Computed values

PBEsol gives InGa3AlAs5 [R3m] an isotropic shear modulus μ (Hill approximation) of 37.27 GPa, a Young's modulus (Voigt–Reuss–Hill average) of 94.03 GPa, a single-crystal elastic constant C11 of 120.9 GPa, a single-crystal elastic constant C12 of 40.94 GPa, a single-crystal elastic constant C13 of 33.74 GPa and a single-crystal elastic constant C33 of 133.3 GPa. PBEsol+DMFT gives Sr3HfTi2Pt6 [Cmmm] a largest long-lived d-shell local moment in the paramagnetic state of 0.155 Bohr magnetons, a largest unscreened (instantaneous) d-shell local moment of 1.573 Bohr magnetons and a mass enhancement m*/m of 1.080. DD-RSH-CAM predicts that K2LaYO4 [P2/m] (+1.12% shear deformation between [010] and [001]) has a calculated direct gap Eg,dir of 6.850 eV. rMS-RPBEl gives LaNbO4 [Cmc21] an atomic volume of 14.1 A^3/atom. In the lab, LaNbO4 (C2/c) shows a volume of 13.95 Å³/atom (diffraction). HSE06 predicts that orthorhombic BaSi2 [Pnma] ((010)-plane biaxial strain: +1.6%, cell clamped out of plane) has a calculated Eg of 1.45 eV. When unstrained BaSi2 (orthorhombic, BaSi2 type, Pnma) is measured, the band gap is 1.3 eV (300 K, indirect; one of two listed values). HSE06 gives Li3Ag2AuAt6 [P31m] a ΔHf of -0.93 eV per atom. r2SCAN predicts that CaZnOTe [P63mc] has an isotropic average of the lattice thermal conductivity tensor at 300 K of 4.263 W/(m·K), a lattice thermal conductivity perpendicular to the c axis at 300 K of 5.018 W/(m·K), a lattice thermal conductivity κL along c at 300 K of 2.753 W/(m·K) and a direction-averaged lattice contribution to the thermal conductivity at 300 K with every element isotopically pure of 4.343 W/(m·K). HSE06 predicts that In5AlN6 [Cmmm] has an atomic volume of 11.9 A^3/atom. PBEsol predicts that BaSnTeO6 [P-6c2] (at the lattice parameters of BaGeTeO6) (remark: without LO-TO splitting) has an ω_max(Γ) of 733 cm⁻¹. HSE06 gives La4Sc [R-3m] (at p = 0.5 GPa) a calculated Eg of 0.00 eV. HSE06+BSE predicts that AlBN2 [P-4m2] has an index of refraction at 589 nm (excitons included) of 2.219. WC gives Hf4NbVC6 [C2/m] (remark: doubtful: it includes the strain energy of another functional's geometry) a ΔHf of -0.82 eV per atom.